Simulation summary

## WCu (Pm3̄m, No. 221)
MACE-MPA-0 (machine-learned potential) results
cell volume per atom: 13.7 Å3/atom

## tetragonal Mn2Sb (P4/nmm), -1.6% biaxial strain in the (001) plane
SevenNet-l3i5 (machine-learned potential) results
cell volume per atom: 16.1 Å3/atom
experiment: unstrained Mn2Sb (P4/nmm): volume 18.17 Å³/atom (diffraction)

## Ba₂LaCu₂BiO₇ (Pmm2, No. 25)
MACE-MPA-0 (machine-learned potential) results
cell volume per atom: 15.7 Å3/atom

## VO (R3̄m, No. 166), -0.5% uniaxial strain along [0001]
PBE results
cell volume per atom: 9.6 Å3/atom
experiment: unstrained VO (Fm-3m): volume 8.74 Å³/atom (diffraction)

## TiSiO₄ (Cmmm, No. 65), -1.6% biaxial strain in the (010) plane
PBE results
cell volume per atom: 9.1 Å3/atom

## Li₅In₄ (P3̄m1, No. 164), +0.8% uniaxial strain along [11-20]
r2SCAN results
cell volume per atom: 19.3 Å3/atom

## InGa₂P₃ (P3m1, No. 156)
PET-OMat-S+D3(BJ) (machine-learned potential) results
cell volume per atom: 21.9 Å3/atom

## bcc Sn (Im-3m)
PBE results
cell volume per atom: 27.6 Å3/atom
experiment: Sn (I41/amd): volume 27.05 Å³/atom (diffraction)

## GeBi₂Te₄ (R3m, No. 160), -3% biaxial strain in the (0001) plane
rVV10 results
cell volume per atom: 33.2 Å3/atom
experiment: unstrained GeBi2Te4 (R-3m): volume 29.61 Å³/atom (diffraction)

## TaWS₂Se₂ (P3m1, No. 156), +2.4% uniaxial strain along [1-100]
PBE+D3(BJ) results
cell volume per atom: 19.6 Å3/atom

## 4H-Ge, started as P63/mmc
GFN1-xTB (tight binding) results
cell volume per atom: 24.4 Å3/atom
experiment: Ge (Fd-3m): volume 22.64 Å³/atom (298 K, diffraction)

## Li₂RhInO₄ (P3̄m1, No. 164)
SCAN results
cell volume per atom: 12.5 Å3/atom